First-principles data

Within r2SCAN, Ag<sub>3</sub>PS<sub>4</sub> (Pmn2<sub>1</sub>, no. 31) is found to have a volume of 21.5 Å³ per atom. Experimentally, it has a volume of 21.32 Å³/atom (diffraction). Within G0W0 from r2SCAN, before the exciton, CsO<sub>3</sub>P (P2<sub>1</sub>/c, no. 14) is found to have a calculated band gap by G0W0, before the exciton of 8.85 eV. Within r2SCAN+rVV10, Cs<sub>2</sub>O<sub>2</sub>Sn (P-1, no. 2) is found to have a volume of 27.3 Å³ per atom. Within derived from diffusion Monte Carlo on cohesion (with LDA's fixed nodes) and from the RPA on formation and cohesion (on r2SCAN's orbitals), ordered Ba<sub>0.75</sub>Sr<sub>0.25</sub>I<sub>2</sub> (I4/mmm, no. 139) is found to have a shortfall of the RPA's cohesive energy of 0.18 eV per atom. ReO3-type CaF<sub>6</sub>Zr was studied in PET-MAD corrected by r2SCAN, where its difference between the largest and the smallest expansion along the cell's axes, from 300 K to 800 K, in dynamics under a potential corrected by DFT equals 0.0 10⁻⁶/K. Within HSE06, NaO<sub>7</sub>V<sub>3</sub> (Pnma, no. 62) is found to have a calculated least direct gap of 1.62 eV. Within spin-polarised G0W0 from HSE06, MnRh2O4 (Fd-3m) is found to have a margin from the conduction edge up to the lowest empty d level by G0W0 from HSE06 of 0.00 eV. HfO<sub>6</sub>V<sub>2</sub> (C2/m, no. 12) was studied in r2SCAN+U, where its bulk modulus equals 77 GPa. Within r2SCAN, harmonic, Br<sub>2</sub>O<sub>4</sub>Sr<sub>3</sub>Te (Amm2, no. 38) is found to have a lowest optical phonon at Γ (negative if imaginary) by r2SCAN of 57 cm⁻¹, a highest phonon at Γ without the LO shift by r2SCAN of 646 cm⁻¹, a lowest phonon among the waves that double the cell (negative if imaginary) by r2SCAN of 16 cm⁻¹, a most imaginary phonon (negative, or 0 if there is none) by r2SCAN of 0 cm⁻¹, a top of the phonon spectrum by r2SCAN of 657 cm⁻¹ and a mean phonon frequency by r2SCAN of 239 cm⁻¹. Nb<sub>4</sub>S<sub>8</sub>Ti (P6<sub>3</sub>/mmc, no. 194) was studied in r2SCAN+rVV10, where its formation energy equals -1.45 eV per atom. C15 CaNi<sub>2</sub> (Fd-3m, no. 227) was studied in r2SCAN, Reuss's bound at 300 K, where its Reuss bulk modulus at 300 K by r2SCAN equals 93.7 GPa. Cu<sub>2</sub>Te<sub>3</sub>Ti (C2/m, no. 12) was studied in mBJ, where its calculated excess of the least direct gap over the band gap in mBJ equals 0.12 eV. ordered ZnTe<sub>0.5</sub>Se<sub>0.5</sub> (R3m, no. 160) was studied in derived from G0W0 from HSE06, where its widening of HSE06's gap by G0W0 equals 0.51 eV. Bi<sub>3</sub>MnRh (Cmmm, no. 65) was studied in r2SCAN, where its bulk modulus equals 36 GPa. Within r2SCAN, Co<sub>6</sub>TeY<sub>12</sub> (Im-3, no. 204) is found to have a bulk modulus of 52 GPa. Na2TlBi (Fm-3m) was studied in r2SCAN+rVV10, where its volume equals 27.3 Å³ per atom. Co<sub>3</sub>Mn<sub>4</sub> (R-3, no. 148) was studied in PBEsol+DMFT at 600 K with a fixed double counting, where its magnetic ions' share of the states at the poorer edge of the gap by DMFT, taken as 0 if there is no gap or a wide band sets it equals 0.00 % and its mean lasting moment of the Mn atoms by DMFT equals 3.21 μB. AsGe<sub>2</sub>Mg<sub>2</sub>P<sub>3</sub> (C2, no. 5) was studied in HSE06, where its calculated least direct gap equals 2.03 eV. Within r2SCAN, B<sub>2</sub>Hf<sub>2</sub>Zn (P-6m2, no. 187) is found to have a density of B p states at the Fermi level of 0.0523 per eV per atom of any kind. B<sub>2</sub>MgO<sub>4</sub> (Pbcn, no. 60) was studied in derived from the RPA on the volume (on r2SCAN's orbitals), where its density by the RPA equals 2.694 g/cm³. Ta4AlC3 (P63/mmc) (compare: mixture) was studied in PBEsol, where its volume in PBEsol equals 12.61 Å³ per atom and its formation energy in PBEsol equals -0.650 eV per atom. Experiment gives it a volume of 12.64 Å³/atom (293 K, diffraction). The (001) surface of I<sub>4</sub>La (P-1, no. 2) was studied in r2SCAN+rVV10, where its semilocal ionisation energy equals 6.52 eV and its semilocal electron affinity equals 4.84 eV. AlHf<sub>2</sub>Nb (Fm-3m, no. 225) (double counting: fixed, bands: r2scan, kelvin: 600) was studied in r2SCAN+DMFT at 600 K with a fixed double counting, paramagnetic, where its paramagnet's gap by DMFT equals 0.0 eV, its mass enhancement by DMFT equals 1.06, its electronic heat capacity coefficient γ by DMFT, per formula unit equals 8.0 mJ/(mol K²), its paramagnet's largest lasting local moment along one axis by DMFT equals 0.18 μB and its largest instantaneous local moment along one axis by DMFT equals 1.65 μB. The (10-12) surface of YCuSeS (P3m1) was studied in r2SCAN, where its surface energy equals 0.49 J/m².